Computed values

ordered In0.75Al0.25As0.5Sb0.5 (Cmm2), -1% [010] uniaxial strain by DFT-PBEsol → wavenumber of the lowest-lying optical phonon at the Brillouin zone centre (negative if imaginary) 39.91 cm⁻¹
ordered TiZnIn0.5Ga0.5 (P-6m2) by DFT (r2SCAN) → density 6.961 g/cm3, nearest-neighbor distance averaged over all atoms 2.611 Å, a 4.350 Å, unit cell dimension c 5.984 Å, mean bond length between the Zn site and its 11 nearest neighbours 2.824 Å
W6MoSn (Pm-3) by DFT (r2SCAN) → computed E_gap 0.00 eV
CsNaGe2H6 (Pm) by r²SCAN+D3(BJ) → mean electronic dielectric constant ε_∞ 3.106, mean long-wavelength refractive index 1.762
ordered LaTe0.5S0.5 (P6_3/mmc) by DFT (r2SCAN) → D(E) averaged from about 0.2 eV below to about 0.2 eV above E_F 0.339 states/eV per atom
K2TiTeO6 (Fm-3m) by DFT (r2SCAN) (remark: doubtful: two programs disagree under PBEsol) → median of the energy distribution of optical transitions 6.686 eV
Rh3Zn (P6_3/mmc) by DFT (LDA) → D(E) averaged from about 0.2 eV below to about 0.2 eV above E_F 1.308 states/eV per atom
Zr2SnPtSe8 (P3m1) by DFT (LDA) (remark: doubtful: it includes the strain energy of another functional's geometry) → ΔH_f -0.85 eV/atom
KAuC2 (P4/mmm) by DFT (r2SCAN) → volume per atom 23.5 Å3/atom
VSnS2Se2 (P-3m1), (0001) in-plane biaxial strain of +2%, no out-of-plane cell relaxation by rVV10 → nearest-neighbor distance averaged over all atoms 2.599 Å, shortest center-to-vertex distance in the S coordination polyhedron 2.614 Å, distance from S to its farthest first-shell neighbor 2.614 Å
BeAg2SiSe4 (I-4) by SCAN+rVV10 → volume per atom 22.0 Å3/atom
TiIrAgCu (F-43m), at the lattice parameters of TiIrPdCu by HSE12s → computed E_gap 0.00 eV
CaAgGaSe2S (P1) by hybrid DFT (HSE06) → volume per atom 24.7 Å3/atom
NaTbO2 (I4_1/amd), (001) in-plane biaxial strain of +1%, no out-of-plane cell relaxation by PBEsol+U → computed E_gap 3.77 eV
SnGe5Se5Te (P3m1) by OFR2 (remark: doubtful: it includes the strain energy of another functional's geometry) → ΔH_f -0.19 eV/atom
CdTi2C (R3m) by HSE12 (remark: without LO-TO splitting) → highest Γ-point phonon frequency 660 cm⁻¹
ZnAl2SnN4 (I-4) by MACE-MPA-0+D3(BJ) (machine-learned potential) → ΔH_f -0.83 eV/atom
Sr2Ir3Ge (R-3m) by DFT-PBEsol → D(E) averaged from about 0.2 eV below to about 0.2 eV above E_F 0.698 states/eV per atom, arithmetic mean of the Voigt and Reuss shear moduli 50.29 GPa, Young's modulus (Voigt–Reuss–Hill average) 134.6 GPa, elastic stiffness c11 232.9 GPa, elastic stiffness c12 105.8 GPa, elastic stiffness c13 89.83 GPa
Ni8B3C (P422) by SevenNet-l3i5 (machine-learned potential) → B_0 255 GPa
PdAl (Pm-3m), at the lattice parameters of PdCu by hybrid DFT (HSE06) → D(E) averaged from about 0.2 eV below to about 0.2 eV above E_F 0.250 states/eV per atom, Fermi velocity averaged over the Fermi surface 12.15 10⁵ m/s
ordered ScOI0.25Br0.75 (Cm) by r²SCAN+D3(BJ) → average distance d_avg from I to the 2 nearest atoms 2.878 Å, average distance d_avg from Br to the 2 nearest atoms 2.936 Å
chalcopyrite BeSiN2, +1% (110) biaxial strain by DFT-PBEsol → volume per atom 8.5 Å3/atom; vs lab value: unstrained BeSiN2 (Pna21): volume 8.36 Å³/atom (diffraction)
GaAl2PAs2 (P3m1) by PET-OMAD-S (machine-learned potential) → ΔH_f -0.43 eV/atom
AgTaCl6 (R-3), pressure: 1 GPa by hybrid DFT (HSE06) (remark: without LO-TO splitting) → highest Γ-point phonon frequency 386 cm⁻¹
BaLaPd2As2 (P-3m1) by DFT-PBEsol → ΔH_f -1.13 eV/atom
Mo2Al (Fmmm) by PET-MAD-S 1.6 (machine-learned potential) → B_0 185 GPa
ordered W0.5Mo0.5Si2 (P4/mmm) by SevenNet-0 (machine-learned potential) → ΔH_f -0.49 eV/atom
anatase-type ZrO2 (I4_1/amd) by hybrid DFT (HSE06) → computed lowest direct bandgap 5.825 eV; vs lab value: ZrO2 (monoclinic, P21/c): smallest direct gap 5.3 eV (electron energy loss spectroscopy)
rock-salt PbSe (Fm-3m), at 4 GPa by hybrid DFT (HSE06) → volume per atom 27.5 Å3/atom; vs lab value: PbSe (Fm-3m) at ambient pressure: volume 28.67 Å³/atom (298 K, diffraction)
ordered Al1.5In0.5S3 (Cm), +3% (001) biaxial strain by DFT (r2SCAN) → wavenumber of the lowest-lying optical phonon at the Brillouin zone centre (negative if imaginary) 64.55 cm⁻¹, mean electronic dielectric constant ε_∞ 3.976, mean long-wavelength refractive index 1.994
In2LuAlSe2S4 (P1) by r²SCAN+SOC → ΔE_mix vs. R3 In2LuAlS6 and R3 In2LuAlSe6 8.779 meV per atom
BaSiTe3 (P-1) by hybrid DFT (HSE06) → ΔH_f -0.87 eV/atom